Simulation summary

Calculations on GaAuMn [P63/mmc] with MS-PBEl yield a magnetic moment of 1.3 Bohr magnetons per atom.
With PET-OMat-S (machine-learned potential), we obtain for TaNb2SiC4 [P3m1] a cell volume per atom of 13 A^3/atom.
With GGA-PBEsol, we obtain for La3LuO6 [P3m1] (+1.2% uniaxial strain along [0001]) a cell volume per atom of 15 A^3/atom.
With MACE-MPA-0 (machine-learned potential), we obtain for GaNaI4 [I-4] (remark: without LO-TO splitting) a maximum zone-center phonon frequency (no LO-TO splitting) of 202 1/cm.
With r²SCAN, we obtain for A15 V3Pt [Pm-3n] (+2.4% biaxial strain in the (001) plane) (remark: without LO-TO splitting) a maximum zone-center phonon frequency (no LO-TO splitting) of 272 1/cm.
Calculations on Rb3ClBr2 [P-3m1] (keeping the Cs3ClBr2 lattice) with r²SCAN yield a softest optical mode frequency at q = 0 (negative if unstable) of 31.37 1/cm.
Calculations on Zn4CdS2Te3 [R3m] (under biaxial strain of +0.8% in the (10-10) plane) with Stillinger-Weber (force field) yield a strain energy E_s of 1.214 meV/atom and a mean biaxial stress (tension positive) of 0.925 GPa.
Calculations on Mo3W2Nb4 [P-3m1] with r²SCAN yield an ab-plane electron-phonon resistivity at 300 K of 4.781 μΩ cm, a ρ_ph(300 K) along c of 5.773 μΩ cm, an e-ph coupling constant of 0.237 and an electron MFP at 300 K of 17.43 nm.
Calculations on Bi2TaHf3P2 [P3m1] with r2SCAN+SOC yield an electronic DOS in a window of about ±0.2 eV centered on the Fermi energy of 0.312 states/eV per atom.
Calculations on Sr3Na3AsSb2 [P-62m] with rVV10 yield a Debye temperature (elastic) of 254.4 K.
With GGA-PBEsol, we obtain for HfMgSb [P4/nmm] a (ρλ)_ab of 21.31 10⁻¹⁶ Ω m², a ρ_0λ along c of 282.4 10⁻¹⁶ Ω m², a Voigt-Reuss-Hill Poisson ratio ν_VRH of 0.272, a longitudinal sound speed in the polycrystalline material of 4.088 km/s, a polycrystalline shear wave velocity of 2.287 km/s and a Debye temperature (elastic) of 269.5 K.
In the lab, unstrained CuInSe2 (I-42d) shows a volume of 24.24 Å³/atom (diffraction). Calculations on chalcopyrite CuInSe2 [I-42d] (+1.6% biaxial strain in the (110) plane) with PET-OMat-S (machine-learned potential) yield a cell volume per atom of 26 A^3/atom.
With HSE, we obtain for MoTa5 [Cmmm] a polycrystalline shear wave velocity of 1.918 km/s and a Debye temperature (elastic) of 247.7 K.
With GGA-PBEsol, we obtain for ordered Li2S0.5Se0.5 [P4/mmm] a CBM effective mass of 0.37 m_0.
With r²SCAN, we obtain for orthorhombic perovskite lanthanum gallium oxide (under +3% shear between [001] and [010]) (remark: without LO-TO splitting) a maximum zone-center phonon frequency (no LO-TO splitting) of 708 1/cm.
With HSE, we obtain for RuOsSrO6 [P312] (remark: doubtful: the cells may be in different spin or electronic states, so their differences needn't come from the stated change; without LO-TO splitting) a maximum zone-center phonon frequency (no LO-TO splitting) of 716 1/cm.
Calculations on Al2Cd2Se5 [P-3m1] with DFT-LDA yield a ΔE_f of -0.6 eV per atom.
With r²SCAN, we obtain for SnBe2GeP4 [I-4] a density of 3.706 g cm⁻³, a nearest-neighbor distance averaged over all atoms of 2.240 Å, a unit cell dimension a of 5.296 Å, a lattice constant c of 10.65 Å and an average distance from the Be site to its 4 nearest neighbors of 2.191 Å.
Calculations on CoCaOS [Cmc21] with SevenNet-l3i5 (machine-learned potential) yield a cell volume per atom of 17 A^3/atom.
Calculations on In3S [R-3m] (keeping the In3Se lattice) with r²SCAN (remark: doubtful) yield an intraband plasma frequency ω_p (E ∥ ab) of 5.133 eV.
Experimentally, Ag2SrSi2 (I4/mmm) has a volume of 20.11 Å³/atom (diffraction). Calculations on Ag2SrSi2 [I4/mmm] with PET-MAD-S 1.6 (machine-learned potential) yield a cell volume per atom of 20 A^3/atom.
With PET-MAD-S 1.6 (machine-learned potential), we obtain for Zn3SnTeSe3 [Pm] a cell volume per atom of 26 A^3/atom.
Calculations on potassium lanthanum sulfide (KLaS2) [R-3m] with SOGGA yield a softest optical mode frequency at q = 0 (negative if unstable) of 96.74 1/cm.
Calculations on TiBi2CaO6 [R3] (at 6 GPa) with GGA-PBEsol yield a cell volume per atom of 13 A^3/atom.
Calculations on CuSrLiF6 [P312] (uniaxial strain ε = +0.75% along [1-100]) with GGA-PBEsol yield a cell volume per atom of 13 A^3/atom.
Experiment gives BaCO3 (Pnma) a volume of 15.22 Å³/atom (diffraction). With MACE-MPA-0+D3(BJ) (machine-learned potential), we obtain for barium carbonate (BaCO3) [R3m] a cell volume per atom of 16 A^3/atom.
In experiments on Cd0.5Ca0.5O (alloy, Fm-3m), the optical gap is 2.83 eV. Calculations on CaCdO2 [P4/mmm] with GW (G0W0 from r2SCAN) yield a theoretical band gap E_g of 1.7 eV.
With HISS, we obtain for Zn4In3Pd [P4/mmm] a softest optical mode frequency at q = 0 (negative if unstable) of -27.33 1/cm.
Calculations on Sc2PBi [P63/mmc] (at 1 GPa) with r2SCAN+SOC yield a cell volume per atom of 22 A^3/atom.
Calculations on ordered InSe0.75S0.25 [R3m] (uniaxial ε_[11-20] = +1%, ε_⊥ = 0) with r2SCAN+D3(BJ)-ATM yield a theoretical band gap E_g of 0.8 eV.
With r2SCAN+SOC, we obtain for Sn3PbSi [R3m] a theoretical band gap E_g of 0.0 eV.
Calculations on Ag5Au [Pmmm] with GAM yield a theoretical band gap E_g of 0.0 eV.